Calculated properties

MACE-MPA-0 (machine-learned potential) run on Pt2NiAuAl6 in P3m1 finished: formation enthalpy = -0.74 eV per atom
r2SCAN run on Sc2InGaN4 in Imm2 finished: calculated band gap E_g = 2.01 eV
MS2 run on orthorhombic Au₂Cu₅Ni in Pmmm finished: electronic density of states near the Fermi level (within about 0.2 eV) = 0.383 states/eV per atom
r2SCAN run on RbKCsP in P63mc finished: formation enthalpy = -0.26 eV per atom
rev-vdW-DF2 run on monoclinic H₈HfSn₂ in C2/m finished: volume = 11.3 Å³/atom
PBEsol run on cubic BiF₆V in Fm-3m finished: calculated band gap E_g = 0.00 eV
HSE06 run on TaAl8 in I4/mmm finished: volume = 16.2 Å³/atom
GFN1-xTB (tight binding) run on tetragonal Nb₅Se₄ in I4/m, biaxially strained by +1% in the (110) plane finished: electronic density of states near the Fermi level (within about 0.2 eV) = 1.571 states/eV per atom
PBEsol run on α-NiS in P63/mmc, -1.5% biaxial strain in the (0001) plane finished: electronic density of states near the Fermi level (within about 0.2 eV) = 0.616 states/eV per atom, Fermi velocity averaged over the Fermi surface = 3.626 10⁵ m/s, strain energy = 4.615 meV atom⁻¹, mean biaxial stress (tension positive) = -3.752 GPa
PBEsol run on NaYO2 in R-3m finished: volume = 13.7 Å³/atom [lab value: NaYO2 (C2/c): volume = 13.62 Å³/atom (diffraction)]
PBEsol run on hexagonal Sn₂Ta in P6₄22 finished: formation enthalpy = -0.01 eV per atom
AM05 run on Hf6Co4Cu5Au in Amm2, -0.8% uniaxial strain along [001] finished: electronic density of states near the Fermi level (within about 0.4 eV) = 0.721 states/eV per atom
PET-MAD-S 1.6 (machine-learned potential) run on In3Al4As6Sb in Imm2 (remark: without LO-TO splitting) finished: highest phonon wavenumber at q = 0 (without LO–TO splitting) = 370 1/cm
PBEsol run on cubic Cr₅Mn₃ in Im-3m finished: volume = 10.8 Å³/atom
PBEsol run on cubic perovskite cesium lead trichloride, biaxially strained by -2% in the (001) plane (remark: without LO-TO splitting) finished: highest phonon wavenumber at q = 0 (without LO–TO splitting) = 174 1/cm
LDA run on tetragonal La₂MnO₄ in I4/mmm finished: magnetization M = 0.54 μB/atom
HSE06 run on monoclinic S₂SbSnY₄ in P2/m finished: electronic density of states near the Fermi level (within about 0.2 eV) = 0.272 states/eV per atom
r²SCAN+D3(BJ) run on triclinic C₁₀H₁₂P₂O₄ in P-1 finished: formation enthalpy = -0.29 eV per atom
r2SCAN run on tetragonal AgAlGeO₄ in I-4, +2.4% (001) biaxial strain, out-of-plane dimension fixed finished: mean NN distance = 1.834 Å, smallest first-neighbour distance of aluminum = 1.749 Å, maximum distance from Al to its first-shell neighbors = 1.795 Å
r2SCAN run on AgAuGa8 in C222 finished: formation enthalpy = 0.02 eV per atom
HSE06 run on F in I4/mmm finished: calculated band gap E_g = 0.00 eV
r2SCAN run on rhombohedral C₃P₂Ta₅ in R-3m, uniaxial strain ε = +1.5% along [0001] finished: volume = 13.0 Å³/atom
r2SCAN run on tetragonal Cu₅Ni₂Pt₇W₂ in I-42m finished: electronic density of states near the Fermi level (within about 0.4 eV) = 0.685 states/eV per atom
vdW-DF run on NiAg2CuO4 in P2/m (remark: doubtful: the run may have ended in a false, metastable or unconverged electronic or spin state) finished: magnetization M = 0.07 μB/atom